First-principles data

DFT (LDA) gives SrTiF₆ (strontium titanium fluoride) (No. 166) (lattice fixed to that of SrCrF₆) a Hill-averaged shear modulus GH of 44.86 GPa, a VRH-averaged elastic modulus E of 119.1 GPa, an elastic tensor component C11 of 179.1 GPa, an elastic tensor component C12 of 89.21 GPa and an elastic tensor component C13 of 64.68 GPa.

As measured, LuSF (R-3m) has a volume of 18.72 Å³/atom (diffraction). DFT-HSE06 predicts that LuSF (No. 129) has a volume per atom of 15.5 Å³/atom.

DFT-r2SCAN predicts that Y2Fe2In (Cmmm) (+1.6% biaxial strain in the (010) plane) has a volume per atom of 21.0 Å³/atom.

DFT-HSE06 predicts that Ag2TaPO6 (C2/m) has a ⟨dNN⟩ (Ta site, 2-fold coordination) of 1.844 angstrom.

As measured, ZnTe (F-43m) has a band gap of 2.26 eV (bulk). PBEsol+SOC predicts that ZnTe (zinc telluride) (No. 136) has a calculated minimum vertical band gap of 1.064 eV.

rVV10 gives C10H12P2O4 (P-1) (at 1 GPa) a calculated minimum vertical band gap of 3.375 eV.

Experiment gives unstrained Nb3Ir (Pm-3n) a band gap of 0 eV (a metal, no gap). vdW-DF2 gives Nb3Ir (Pm-3n) (+2.4% biaxial strain in the (111) plane, other dimensions held) a calculated bandgap of 0.00 eV.

DFT-r2SCAN gives MgCu2SiS4 (Pmn21) (+0.5% biaxial strain in the (001) plane) a me* of 0.28 m_e.